First-principles data

## Mn₂Fe₃ [#69]
PBEsol results
unit-cell edge length a: 2.768 angstrom
lattice constant b: 3.920 angstrom
c-axis length: 19.78 angstrom
density: 8.586 g/cm^3
average nearest-neighbor distance: 2.385 angstrom
d_min(Mn–first shell): 2.365 angstrom

## Sr2CdInBi4 [I-4m2]
PBE results
unit-cell edge length a: 4.881 angstrom
c-axis length: 21.57 angstrom
density: 8.006 g/cm^3
average nearest-neighbor distance: 3.328 angstrom

## Hf2Zr2TiN5 [Immm]
PBEsol results
unit-cell edge length a: 3.161 angstrom
lattice constant b: 4.476 angstrom
c-axis length: 15.81 angstrom
density: 9.757 g/cm^3
average nearest-neighbor distance: 2.218 angstrom
d_min(Ti–first shell): 2.204 angstrom

## In₂ScAlO₆ [#8], -1% strain applied along the [100] axis
PBE results
unit-cell edge length a: 11.61 angstrom
lattice constant b: 3.184 angstrom
c-axis length: 6.819 angstrom
density: 5.418 g/cm^3
average nearest-neighbor distance: 1.996 angstrom
d_min(Al–first shell): 1.827 angstrom

## CdHgSTe [#160], +1.5% biaxial strain parallel to (0001)
PBE results
unit-cell edge length a: 4.530 angstrom
c-axis length: 21.60 angstrom
density: 6.135 g/cm^3
average nearest-neighbor distance: 2.659 angstrom
d_min(S–first shell): 2.548 angstrom
longest S–neighbour distance in the first coordination sphere: 2.716 angstrom

## hexagonal Na₃Sb [#194]
PBEsol results
unit-cell edge length a: 5.311 angstrom
c-axis length: 9.444 angstrom
density: 2.746 g/cm^3
average nearest-neighbor distance: 3.104 angstrom
lab value: a = 5.37 Å (hP8), density = 2.67 g/cm³ (hexagonal, calculated from crystal structure)

## MoSSe [#156], +1.5% biaxial strain parallel to (0001)
PBE+D3(BJ) results
unit-cell edge length a: 3.259 angstrom
c-axis length: 24.66 angstrom
density: 6.060 g/cm^3
average nearest-neighbor distance: 2.464 angstrom
d_min(S–first shell): 2.415 angstrom
longest S–neighbour distance in the first coordination sphere: 2.426 angstrom
lab value: MoSSe (P3m1): a = 3.25 Å (film, 1 layer, 13 K, STM height profile)

## RhPt [#123]
PBEsol results
unit-cell edge length a: 2.723 angstrom
c-axis length: 3.843 angstrom
density: 17.37 g/cm^3
average nearest-neighbor distance: 2.720 angstrom
d_min(Rh–first shell): 2.720 angstrom
longest Rh–neighbour distance in the first coordination sphere: 2.723 angstrom